Computed values

formula, symmetry, system, theory, remark, result, experimental value
magnesium germanium nitride, "P2₁/c, #14", -, revTPSS, -, hole conductivity effective mass (directional harmonic mean) 0.868 m₀, -
SnPbZrTiO₆, "Imm2, #44", "+2.4% equibiaxial strain in (001), other strain components zero", DFT (r2SCAN), -, "hole conductivity effective mass (directional harmonic mean) 0.709 m₀; strain-induced change in total energy 13.90 meV per atom; average in-plane normal stress (+ tensile, − compressive) 6.851 GPa", -
3R-tungsten disulphide, "R3m, #160", -, r2SCAN+D3(BJ), -, hole conductivity effective mass (directional harmonic mean) 0.640 m₀, "WS2 (single layer, P63/mmc): hole mass = 0.4 m_e (monolayer, film, 110 K, ARPES)"
Cd₂MnSeTe₂, "Imm2, #44", (001) in-plane biaxial strain of -3%, DFT (LDA), doubtful: the gap is so narrow that the bands may be inverted, hole conductivity effective mass (directional harmonic mean) 0.084 m₀, -
SiSe2, Ibam, -, PBE+D3(BJ), -, hole conductivity effective mass (directional harmonic mean) 1.181 m₀, -
ordered PbS₀.₄Se₀.₆, "R3̄m, #166", +1.5% uniaxial strain parallel to [112̄0], DFT-PBE, -, hole conductivity effective mass (directional harmonic mean) 0.141 m₀; strain-induced change in total energy 1.111 meV per atom; uniaxial stress σ (positive in tension) 0.841 GPa, -
LaSbSc2O6, R32, at 12 GPa, DFT-PBEsol, -, hole conductivity effective mass (directional harmonic mean) 1.042 m₀, -
stannic oxide, -, "2D sheet, uniaxial strain of +2% in the sheet plane, transverse to the shortest primitive vector", DFT-PBE, doubtful, hole conductivity effective mass (directional harmonic mean) 3.735 m₀, -
ferruccite (sodium fluoborate), -, -, DFT (r2SCAN), doubtful, hole conductivity effective mass (directional harmonic mean) 6.132 m₀, -
NaCl-type sodium bromide, -, at p = 1.5 GPa, rSCAN, -, hole conductivity effective mass (directional harmonic mean) 0.951 m₀, -
Pb₃ZrTi₂O₉, "P4mm, #99", "+1% [001] uniaxial strain, lateral dimensions fixed", DFT (LDA), -, hole conductivity effective mass (directional harmonic mean) 0.484 m₀, -
beta-trisilicon tetranitride, "P6₃/m, #176", -, DFT-PBEsol, -, hole conductivity effective mass (directional harmonic mean) 1.003 m₀, -
Cd₂ZnSeTe₂, "Imm2, #44", "+3% equibiaxial strain in (100), other strain components zero", DFT (LDA), doubtful: the gap is so narrow that the bands may be inverted, hole conductivity effective mass (directional harmonic mean) 0.073 m₀, -
ordered WS₀.₂₅Se₁.₇₅, "P3m1, #156", (0001) in-plane biaxial strain of +0.8%, rev-vdW-DF2, -, "hole conductivity effective mass (directional harmonic mean) 1.020 m₀; strain-induced change in total energy 1.757 meV per atom; average in-plane normal stress (+ tensile, − compressive) 1.801 GPa", -
LuIn₂AlO₆, "R3, #146", -, DFT (LDA), doubtful, hole conductivity effective mass (directional harmonic mean) 3.175 m₀, -
CsCl-type caesium bromide, "Pm3̄m, #221", at p = 1 GPa, DFT (r2SCAN), doubtful, hole conductivity effective mass (directional harmonic mean) 1.115 m₀, -
Li2Pb2Mg2O5, P-3m1, -, DFT-PBEsol, doubtful: the gap is so narrow that the bands may be inverted, hole conductivity effective mass (directional harmonic mean) 0.810 m₀, -
ordered Mg₀.₅Zn₀.₅O, "P3m1, #156", (0001) in-plane biaxial strain of -1%, DFT-PBE, -, "hole conductivity effective mass (directional harmonic mean) 0.853 m₀; strain-induced change in total energy 1.682 meV per atom; average in-plane normal stress (+ tensile, − compressive) -2.095 GPa", -
YAlInN3, P3m1, -, r2SCAN+rVV10, -, hole conductivity effective mass (directional harmonic mean) 0.693 m₀; G_VRH 98.32 GPa; VRH Young's modulus 253.3 GPa; C11 343.0 GPa; C12 150.8 GPa, -
Ba2ZnS3, P-6, -, DFT-PBE, doubtful, hole conductivity effective mass (directional harmonic mean) 1.146 m₀, -
In₂GeSiO₇, "Cm, #8", -3% uniaxial strain parallel to [100], DFT-PBEsol, doubtful, hole conductivity effective mass (directional harmonic mean) 1.991 m₀; strain-induced change in total energy 3.808 meV per atom, -
Hf₃Si₃N₈, "R3, #146", -, DFT-PBEsol, -, hole conductivity effective mass (directional harmonic mean) 1.526 m₀; G_VRH 76.36 GPa; VRH Young's modulus 197.8 GPa; C11 253.6 GPa; C12 116.3 GPa, -
ordered K₀.₅Na₀.₅HTe, "Pm, #6", -, WC, -, hole conductivity effective mass (directional harmonic mean) 0.507 m₀, -
InGa₄YN₆, "P3m1, #156", (0001) in-plane biaxial strain of -0.5%, DFT-PBEsol, -, "hole conductivity effective mass (directional harmonic mean) 0.599 m₀; strain-induced change in total energy 0.595 meV per atom; average in-plane normal stress (+ tensile, − compressive) -1.518 GPa", -
zirconium(IV) selenide, -, 2D sheet, DFT (r2SCAN), -, hole conductivity effective mass (directional harmonic mean) 0.203 m₀, -
rock-salt AgCl, Fm-3m, +1.6% biaxial strain in the (111) plane, PBE+D3(BJ), doubtful, hole conductivity effective mass (directional harmonic mean) 0.680 m₀, -
trigonal kalsilite (KAlSiO₄), -, (0001) in-plane biaxial strain of -3%, GLLB-SC, -, hole conductivity effective mass (directional harmonic mean) 2.224 m₀, -
K₂Hg₃Sn₂S₈, "C2, #5", -, r2SCAN+D3(BJ), -, hole conductivity effective mass (directional harmonic mean) 0.888 m₀, -
SnSi4C5, R3m, -, DFT-PBE, -, hole conductivity effective mass (directional harmonic mean) 0.615 m₀, -
AlBN₂, "Pmm2, #25", at p = 3 GPa, r2SCAN+rVV10, doubtful, hole conductivity effective mass (directional harmonic mean) 1.256 m₀, -
Al₃PAs₂, "P3m1, #156", -, PBE+D3(BJ), -, hole conductivity effective mass (directional harmonic mean) 0.274 m₀, -
cubic perovskite lead metastannate, "Pm3̄m, #221", -, DFT-PBEsol, doubtful, hole conductivity effective mass (directional harmonic mean) 1.479 m₀, -